Computed values

crystal & space group & case & functional & remark & atomic volume [Å³/atom] & measured \\
\hline
TiSi$_2$O$_6$ & C222, #21 & 3 GPa & PET-OMAD-S (machine-learned potential) & - & 15.3 & - \\
ordered Cd$_{0.5}$Zn$_{0.5}$Te & P3m1, #156 & biaxial ε$_∥$ = +0.8%, (0001) plane & MACE-MPA-0+D3(BJ) (machine-learned potential) & - & 32.1 & - \\
SiGe & Pmma & - & GFN1-xTB (tight binding) & - & 23.0 & - \\
ZrTi$_5$N$_6$ & C2/m, #12 & uniaxial strain ε = -1.2% along [010] & GFN1-xTB (tight binding) & - & 9.2 & - \\
LuBa$_2$Cu$_3$O$_6$ & P4/mmm, #123 & uniaxial strain ε = +1.6% along [001] & PET-OMat-S (machine-learned potential) & - & 15.2 & unstrained LuBa2Cu3O6 (P4/mmm): volume 14.55 Å³/atom (diffraction) \\
potassium iodide (KI) & Pm-3m, #221 & - & r²SCAN & - & 39.6 & KI (Fm-3m): volume 43.78 Å³/atom (diffraction) \\
zinc metasilicate (ZnSiO$_3$) & Cm, #8 & biaxial ε$_∥$ = -2%, (001) plane & GGA-PBEsol & - & 9.7 & unstrained ZnSiO3 (C2/c): volume 11.05 Å³/atom (diffraction) \\
RuFe3C4 & R3 & - & PET-OMat-S (machine-learned potential) & - & 8.9 & - \\
nickel chromate (NiCrO$_4$) & Cmcm, #63 & uniaxial strain ε = +0.5% along [100] & GGA-PBEsol & - & 11.1 & unstrained NiCrO4 (Cmcm): volume 11.51 Å³/atom (diffraction) \\
InGaSSe & P-6m2 & -3% uniaxial strain along [0001] & DFT-LDA & - & 23.6 & - \\
lutetium chromite (LuCrO$_3$) & Pnma, #62 & biaxial ε$_∥$ = +3%, (001) plane & PET-OMat-S (machine-learned potential) & not the ground state & 11.3 & - \\
AlZrTaC$_3$ & C2/m, #12 & - & SevenNet-0 (machine-learned potential) & - & 11.5 & - \\
Si$_3$C & R3m, #160 & 5 GPa & GFN1-xTB (tight binding) & doubtful: it relaxed to a cell whose proportions differ from the given one's by over 8% & 15.6 & - \\
ZrNbO4 & P4/mmm & +2.4% uniaxial strain along [001] & r²SCAN & - & 10.8 & - \\
Mg$_6$SeTe$_5$ & Cmmm, #65 & - & DFT-LDA & - & 25.0 & - \\
MgCdCr$_3$O$_8$ & P6$_3$mc, #186 & - & PBE+U & - & 11.7 & - \\